GGA-PBEsol predicts that BaGeP [P-6m2] has a resistivity times mean free path, ρλ (in the basal plane) of 13.65 10⁻¹⁶ Ω m² and a resistivity times mean free path, ρλ (along c) of 25.32 10⁻¹⁶ Ω m².
When unstrained MoP (P-6m2) is measured, the band gap is 0 eV (a metal, no gap). HSE predicts that hexagonal MoP (sheared by +3% between the [0001] and [11-20] axes) has a calculated band gap of 0.0 eV.